First-principles data

SnGe9 (space group Imm2) by PBEsol => unit-cell edge length a 4.081 Å, unit cell dimension b 20.41 Å, c lattice constant 5.770 Å, theoretical density 5.338 g cm⁻³, ⟨dNN⟩ 2.477 Å, shortest Sn–neighbor distance in the first coordination shell 2.595 Å
Al₂Cu (space group C2/m), -0.5% isotropic strain within the (001) plane by r2SCAN => unit-cell edge length a 13.75 Å, unit cell dimension b 2.758 Å, c lattice constant 4.668 Å, theoretical density 4.623 g cm⁻³, ⟨dNN⟩ 2.597 Å, shortest Al–neighbor distance in the first coordination shell 2.582 Å [observed: unstrained Al2Cu (I4/mcm): density 4.35 g/cm³]
half-Heusler CoSbTi, -3% isotropic strain within the (111) plane by PBEsol => unit-cell edge length a 5.757 Å, theoretical density 7.973 g cm⁻³, ⟨dNN⟩ 2.461 Å, shortest Ti–neighbor distance in the first coordination shell 2.450 Å, longest Ti–neighbour distance in the first coordination sphere 2.618 Å, relative change in the (111) interplanar spacing 2.791 % [observed: unstrained CoSbTi (C1b half-Heusler, F-43m): a = 5.883 Å (X-ray powder diffraction)]
CoO₅SrY₂ (space group Immm), +2.4% isotropic strain within the (001) plane by PBEsol => unit-cell edge length a 3.711 Å, unit cell dimension b 5.762 Å, c lattice constant 11.13 Å, theoretical density 5.644 g cm⁻³, ⟨dNN⟩ 2.183 Å, shortest O–neighbor distance in the first coordination shell 1.855 Å